Simulation summary

1. beta-cristobalite-type GeO2 [I-42d]: G0W0 from r2SCAN (with r2SCAN's spin-orbit coupling added) calculated lowest direct G₀W₀ quasiparticle gap including SOC 7.49 eV, calculated energy of the minimum direct gap above E_g in G₀W₀ with SO coupling 0.20 eV
2. YbCuZn2 [Cmcm]: r2SCAN meta-GGA bulk modulus B 73 GPa
3. MoN [P6_3/mmc]: r2SCAN meta-GGA mean atomic volume 10.0 A^3/atom; vs measured: MoN (P63mc): volume = 10.01 Å³/atom (diffraction)
4. MgZrNi4 [F-43m]: r2SCAN meta-GGA bulk modulus B 167 GPa
5. Ag2NOF7 [C2]: r2SCAN+rVV10 mean atomic volume 15.4 A^3/atom
6. LaY(BF4)6 [R-3]: r2SCAN meta-GGA shear elastic modulus 10 GPa, E 24 GPa
7. HfP2S6 [R3]: r2SCAN+rVV10 net spin moment 0.00 Bohr magnetons per atom
8. PdP2 [C2/c]: r2SCAN+rVV10 net spin moment 0.00 Bohr magnetons per atom